chromium difluoride (CrF2) [P21/c] / revPBE / formation energy -2.2 eV/atom; vs lab value: formation enthalpy -757 kJ/mol, or -2.62 eV/atom (298 K)
In2HgTe4 [I-42m] / BLYP / formation energy -0.3 eV/atom
L12 ScAl3 [Pm-3m] / DFT-PBEsol / formation energy -0.5 eV/atom; vs lab value: formation enthalpy -174 kJ/mol (L12 ordered cubic, 300 K)
Sn2K2S5 [C2/c] / RPBE / formation energy -0.7 eV/atom
AlNb4C3 MAX phase / rVV10 / formation energy -0.5 eV/atom
erbium(III) chloride (ErCl3) [C2/m] / revPBE+D3 / formation energy -2.4 eV/atom; vs lab value: formation enthalpy -998.7 kJ/mol (298 K)
diopside (CaMgSi2O6) [C2/c] / PBE+D3 / formation energy -3.0 eV/atom; vs lab value: formation enthalpy -3206.2 kJ/mol (diopside, 298 K)
Mo2Bi2O9 [P21/c] / optB88-vdW / formation energy -1.9 eV/atom
cubic BaZrO3 [Pm-3m] / MACE-MPA-0 (a learned potential that was trained on PBE), at its own relaxed structure and not DFT's / formation energy -3.2 eV/atom; vs lab value: formation enthalpy -1779.5 kJ/mol (298 K)
wurtzite zinc(II) sulfide [P63mc] / MS2 / formation energy -0.8 eV/atom; vs lab value: ZnS (zincblende, F-43m): formation enthalpy -206 kJ/mol (298.15 K)
MnP-type NiSi [Pnma] / rVV10 / formation energy -0.4 eV/atom; vs lab value: formation enthalpy -0.442 eV/atom (298 K)
L10 RhTi / MS2 / formation energy -0.8 eV/atom; vs lab value: RhTi (phase not stated): formation enthalpy -143 kJ/mol (calorimetry at 1400 K, high-temperature mixing calorimetry)
fluorite-type strontium difluoride / PBE+D3 / formation energy -4.0 eV/atom; vs lab value: formation enthalpy -1215 kJ/mol (298 K)
cerium hexaboride (CeB6) [Pm-3m] / optB86b-vdW / formation energy -0.5 eV/atom; vs lab value: formation enthalpy -81 kcal/mol (298 K)
half-Heusler NiDySb / vdW-DF-cx / formation energy -0.9 eV/atom
Ba2V4Te3O18 [C2/c] / DFT (r2SCAN) / formation energy -2.3 eV/atom